DFT results

tetragonal magnesium niobate (P4₂/mnm) was studied in HSE, where its computed direct band gap equals 3.66 eV, its density equals 4.99 g/cc and its E_compound − E_competing phases equals 36 meV/atom. Measurements on MgNb2O6 (Pbcn) find an optical gap of 4.2 eV (single crystal, 15 K, optical absorption edge). Measurements on MgNb2O6 (magnocolumbite, Pbcn) find a density of 4.99 g/cm³.
cubic antiperovskite Sr₃PbO was studied in HSE, where its computed direct band gap equals 0.15 eV.